Simulation summary

When Tl6WO12 (R-3) is calculated with DFT (r2SCAN), the cell volume per atom is 13.7 Å^3/atom.
When HfAl2MgO6 (R3) is calculated with DFT (r2SCAN), the cell volume per atom is 9.7 Å^3/atom.
We ran hybrid DFT (HSE06) on Pt3CaB (P4mm) and found that its cell volume per atom is 15.7 Å^3/atom.
When GdPt3Ge (P4mm) is calculated with OFR2, the cell volume per atom is 18.5 Å^3/atom.
We ran DFT-PBEsol on ilmenite-type LiNbO3 (R-3) and found that its cell volume per atom is 11.0 Å^3/atom. In the lab, LiNbO3 (R-3) shows a volume of 11.26 Å³/atom (diffraction).
When Ni5Ir (P-62m) (-0.75% biaxial strain in the (0001) plane) is calculated with MACE-MPA-0 (machine-learned potential), the cell volume per atom is 11.5 Å^3/atom.
When germanium tetrabromide (C2/c) (at 8 GPa) is calculated with r²SCAN+D3(BJ), the cell volume per atom is 24.5 Å^3/atom. Measurements on GeBr4 (P21/c) at ambient pressure find a volume of 34.68 Å³/atom (93 K, diffraction).
We ran PET-OMat-S (machine-learned potential) on Y5CsS8 (C2/m) (-2.4% biaxial strain in the (001) plane) and found that its cell volume per atom is 26.9 Å^3/atom.
When n-butane (C4H10) (at 1 GPa) is calculated with HSE06+D3, the cell volume per atom is 7.0 Å^3/atom.
When AlGaSSe2 (Cm) (Cm order with 57% unlike pairs) is calculated with hybrid DFT (HSE06), the cell volume per atom is 24.5 Å^3/atom.
We ran HISS on strontium aluminum niobate (Fm-3m) (+2.25% biaxial strain in the (111) plane) and found that its cell volume per atom is 12.0 Å^3/atom.
We ran DFT (r2SCAN) on Hg2PdTa (P4/mmm) and found that its cell volume per atom is 18.5 Å^3/atom.
When AuLa (Pm-3m) is calculated with DFT (r2SCAN), the cell volume per atom is 26.8 Å^3/atom.
When NiRh2Cs2S4 (Cmme) is calculated with PET-OMat-S (machine-learned potential), the cell volume per atom is 26.1 Å^3/atom.
We ran SevenNet-l3i5 (machine-learned potential) on SnLa2SrO6 (R3) (R3 order with 62% unlike pairs) (remark: doubtful: a label or description may not fit the structure that was computed) and found that its cell volume per atom is 16.2 Å^3/atom.
When TaPd3Si5 (Imm2) is calculated with mBEEF, the cell volume per atom is 16.2 Å^3/atom.